## ordered Sn1.5Si0.5Pb3 (R3m, rhombohedral)
PET-OMAD-S (machine-learned potential) results
energy of formation: 0.25 eV/atom

## GaCo2 (Cmmm, orthorhombic)
MACE-MPA-0 (machine-learned potential) results
energy of formation: 0.01 eV/atom

## antiperovskite InSc3N
MACE-MPA-0 (machine-learned potential) results
energy of formation: -1.15 eV/atom

## Ti3MoSi8 (Amm2)
SevenNet-0 (machine-learned potential) results
energy of formation: -0.54 eV/atom

## Mn2Y2Se7 (Fd-3m, cubic)
GGA-PBEsol results
remark: not the ground state
energy of formation: -0.99 eV/atom

## In3Al2N5 (R3m)
r²SCAN results
energy of formation: -0.58 eV/atom

## PbGe3 (P3m1, trigonal)
SevenNet-l3i5 (machine-learned potential) results
energy of formation: 0.16 eV/atom

## Mn2BiScO6 (R3, rhombohedral)
GGA-PBE results
remark: doubtful: it includes the strain energy of another functional's geometry
energy of formation: -2.00 eV/atom

## GaIn2N3 (P3m1, trigonal)
LDA results
remark: doubtful: it includes the strain energy of another functional's geometry
energy of formation: -0.29 eV/atom

## NbTaO5 (Pm, monoclinic)
r²SCAN results
remark: doubtful: it includes the strain energy of another functional's geometry
energy of formation: -3.01 eV/atom

## rhombohedral NbKO3
GGA-PBE results
energy of formation: -2.52 eV/atom
expt.: NbKO3 (orthorhombic perovskite, Amm2): formation enthalpy -1336 kJ/mol (powder, 298 K, oxide melt solution calorimetry with thermochemical cycle)

## SnPb2S2Se (Imm2, orthorhombic)
LDA+SOC results
remark: doubtful: it includes the strain energy of another functional's geometry
energy of formation: -0.52 eV/atom

## Ni5Li2Na6O10 (Cm, monoclinic)
PBE+U results
energy of formation: -1.38 eV/atom

## NaMn3O6F (R-3)
PBE+U results
energy of formation: -1.83 eV/atom

## ordered In0.125Al0.875N (P3m1, trigonal)
PET-OMAD-S (machine-learned potential) results
energy of formation: -1.26 eV/atom

## AlGa3N3As (P3m1, trigonal)
LDA results
energy of formation: -0.53 eV/atom

## Th2AsPTe2 (P-4m2, tetragonal)
SevenNet-0 (machine-learned potential) results
energy of formation: -1.20 eV/atom

## ordered Ta0.5Nb0.5Bi (Pc, monoclinic)
GGA-PBE results
remark: doubtful: it includes the strain energy of another functional's geometry
energy of formation: 0.42 eV/atom

## ZrHfSi2O8 (Immm, orthorhombic)
RPBE results
energy of formation: -2.74 eV/atom

## Ga8ScBa (C2/m, monoclinic)
PET-OMat-S (machine-learned potential) results
energy of formation: -0.32 eV/atom

## TiTa2NbCo8 (R3m)
r²SCAN results
remark: doubtful
energy of formation: -0.13 eV/atom

## PtTiSi2 (Pmmm, orthorhombic)
PET-OMAD-S (machine-learned potential) results
remark: doubtful: it relaxed to a cell whose proportions differ from the given one's by over 8%
energy of formation: -0.69 eV/atom

## Ti2P4Te (P-6m2, hexagonal)
GGA-PBE results
remark: doubtful: it includes the strain energy of another functional's geometry
energy of formation: 0.01 eV/atom

## ordered SnS0.6Se1.4 (Cm, monoclinic)
optB86b-vdW results
remark: doubtful: it includes the strain energy of another functional's geometry
energy of formation: -0.42 eV/atom